Simulation summary

1. delafossite CuGaO₂: PET-MAD-S 1.6 (machine-learned potential) Hill-averaged shear modulus GH 68.01 GPa, E_Hill 179.8 GPa, elastic stiffness c11 252.2 GPa, elastic stiffness c12 89.05 GPa, elastic stiffness c13 100.4 GPa, elastic stiffness c33 504.7 GPa
2. NaO₃Cl in P2₁/m: DFT-PBEsol Hill-averaged shear modulus GH 6.82 GPa, E_Hill 18.72 GPa, polycrystalline Poisson's ratio ν (Hill average) 0.373, isotropic aggregate VP 3.647 km/s, polycrystalline transverse sound velocity 1.639 km/s; vs experiment: NaO3Cl (P213): longitudinal speed of sound 4.29 km/s (298 K); NaO3Cl (cubic, P213): shear modulus 13.56 GPa (298 K, Hill average of single-crystal constants, resonance), Poisson's ratio 0.277 (298 K, Hill average of single-crystal constants, resonance), transverse speed of sound 2.358 km/s (298 K, Hill average of single-crystal constants, ultrasonic pulse)
3. VW3Ge2Si6 in Cm: PET-MAD-S 1.6 (machine-learned potential) Hill-averaged shear modulus GH 160.7 GPa, E_Hill 375.1 GPa
4. Na₂ThF₆ in P6̄2m: SevenNet-0 (machine-learned potential) Hill-averaged shear modulus GH 20.61 GPa, E_Hill 54.37 GPa, elastic stiffness c11 66.96 GPa, elastic stiffness c12 41.27 GPa, elastic stiffness c13 28.01 GPa, elastic stiffness c33 132.1 GPa
5. trigonal Te in P3₂21: PBE+D3(BJ) Hill-averaged shear modulus GH 23.95 GPa, E_Hill 58.91 GPa, elastic stiffness c11 54.67 GPa, elastic stiffness c12 12.08 GPa, elastic stiffness c13 33.33 GPa, elastic stiffness c33 87.06 GPa; vs experiment: shear modulus 15.4 GPa, Young's modulus 41.4 GPa, C11 33 GPa, C12 9 GPa (single crystal, 293 K, ultrasonic), C13 25 GPa (single crystal, 295 K, sound velocity), C33 71.7 GPa (single crystal)
6. TiC in Fm3̄m, in the HfC lattice: MACE-MPA-0 (machine-learned potential) Hill-averaged shear modulus GH 121.3 GPa, E_Hill 266.3 GPa, elastic stiffness c11 229.7 GPa, elastic stiffness c12 50.80 GPa, elastic stiffness c44 148.8 GPa, polycrystalline Poisson's ratio ν (Hill average) 0.098; vs experiment: unstrained TiC (cubic, Fm-3m): Young's modulus 448 GPa; unstrained TiC (face centered cubic, Fm-3m): shear modulus 186 GPa; unstrained TiC (phase not stated): Poisson's ratio 0.19 (near-stoichiometric)
7. InGa₃B₂As₆ in P3m1: PET-OMAD-S (machine-learned potential) Hill-averaged shear modulus GH 39.91 GPa, E_Hill 101.4 GPa, elastic stiffness c11 121.1 GPa, elastic stiffness c12 47.88 GPa, elastic stiffness c13 37.36 GPa, elastic stiffness c33 183.7 GPa
8. Ba₂SrHf₃O₉ in P4/mmm: SevenNet-l3i5 (machine-learned potential) Hill-averaged shear modulus GH 96.99 GPa, E_Hill 242.0 GPa, elastic stiffness c11 317.1 GPa, elastic stiffness c12 81.96 GPa, elastic stiffness c13 80.59 GPa, elastic stiffness c33 316.7 GPa
9. In₃GaP₄ in P4̄3m, in the In₃GaAs₄ lattice: DFT-PBE (remark: doubtful) Hill-averaged shear modulus GH 26.33 GPa, E_Hill 62.86 GPa, elastic stiffness c11 60.54 GPa, elastic stiffness c12 21.00 GPa, elastic stiffness c44 31.90 GPa, polycrystalline Poisson's ratio ν (Hill average) 0.194
10. HfWAlC in P6̄m2: PET-OMat-S (machine-learned potential) Hill-averaged shear modulus GH 102.8 GPa, E_Hill 257.6 GPa, elastic stiffness c11 289.1 GPa, elastic stiffness c12 95.71 GPa, elastic stiffness c13 126.3 GPa, elastic stiffness c33 291.5 GPa
11. NiAl in R3̄m, initial space group C2/m: PET-OMAD-S (machine-learned potential) Hill-averaged shear modulus GH 60.70 GPa, E_Hill 158.7 GPa, elastic stiffness c11 218.1 GPa, elastic stiffness c12 95.43 GPa, elastic stiffness c13 71.03 GPa, elastic stiffness c33 334.6 GPa; vs experiment: NiAl (Pm-3m): shear modulus 71.5 GPa (polycrystal, 295 K); NiAl (B2, Pm-3m): Young's modulus 206 GPa
12. CdHgSSe in P3m1: Stillinger-Weber (force field) Hill-averaged shear modulus GH 28.42 GPa, E_Hill 73.17 GPa, elastic stiffness c11 96.49 GPa, elastic stiffness c12 38.15 GPa, elastic stiffness c13 35.96 GPa, elastic stiffness c33 103.4 GPa
13. In₃NP₂ in P3m1: DFT-PBEsol (remark: doubtful) Hill-averaged shear modulus GH 25.70 GPa, E_Hill 69.40 GPa, elastic stiffness c11 110.3 GPa, elastic stiffness c12 59.41 GPa, elastic stiffness c13 54.29 GPa, elastic stiffness c33 139.4 GPa
14. W₂MoSi₆ in Fmmm: PET-OMAD-S (machine-learned potential) Hill-averaged shear modulus GH 166.1 GPa, E_Hill 394.8 GPa
15. ScInAl2N4 in P-42m: PET-OMAD-S+D3(BJ) (machine-learned potential) Hill-averaged shear modulus GH 70.85 GPa, E_Hill 186.8 GPa, elastic stiffness c11 226.5 GPa, elastic stiffness c12 139.0 GPa, elastic stiffness c13 140.1 GPa, elastic stiffness c33 253.0 GPa
16. PbAs₂O₆ in P3̄1m: PET-OMat-S (machine-learned potential) Hill-averaged shear modulus GH 55.89 GPa, E_Hill 144.1 GPa, elastic stiffness c11 252.7 GPa, elastic stiffness c12 101.5 GPa, elastic stiffness c13 56.45 GPa, elastic stiffness c33 147.0 GPa